Computed values

Calculations on KBa7Sr7GdO32 [P1, no. 1] with r2SCAN meta-GGA yield an incompressibility of 75 GPa.
With r2SCAN meta-GGA, we obtain for Ti12O23(O2) [Cm] an incompressibility of 192 GPa.
With r2SCAN+rVV10, we obtain for FeVSb [F-43m, no. 216] an incompressibility of 72 GPa.
With r2SCAN+rVV10, we obtain for Zn2Cd2Te3Se [C2, no. 5] an incompressibility of 50 GPa.
Calculations on Sc4Ge3 [I-43d, no. 220] with r2SCAN+rVV10 yield an incompressibility of 90 GPa.
With r2SCAN meta-GGA, we obtain for Zn4B6O12Se [I-43m] an incompressibility of 191 GPa.
Calculations on Au4Al3 [I4/mmm] with r2SCAN meta-GGA yield an incompressibility of 129 GPa.
With r2SCAN meta-GGA, we obtain for Ir11Sc3CsSb2 [P4/mmm, no. 123] an incompressibility of 99 GPa.
Calculations on TaSbO4F2 [P-3m1, no. 164] with r2SCAN meta-GGA yield an incompressibility of 57 GPa.
With r2SCAN+U, we obtain for NiSnF4 [P-1] an incompressibility of 38 GPa.
Calculations on Sm3IrIn5 [P-62m] with r2SCAN meta-GGA yield an incompressibility of 75 GPa.
Calculations on WTa3Sn2MgLiO16 [P1, no. 1] with r2SCAN meta-GGA yield an incompressibility of 150 GPa.
With r2SCAN meta-GGA, we obtain for HfMgSc2As4 [I4/mmm, no. 139] an incompressibility of 91 GPa.
With r2SCAN meta-GGA, we obtain for TiMo2 [P-3m1] an incompressibility of 203 GPa.
With r2SCAN+U, we obtain for ordered inverse spinel magnesium orthotitanate an incompressibility of 160 GPa. Experimentally, Mg2TiO4 (cubic inverse spinel, Fd-3m) has a bulk modulus of 152 GPa (ultrasonic measurements).
With r2SCAN+rVV10, we obtain for V2SnI6 [P-31m, no. 162] an incompressibility of 18 GPa.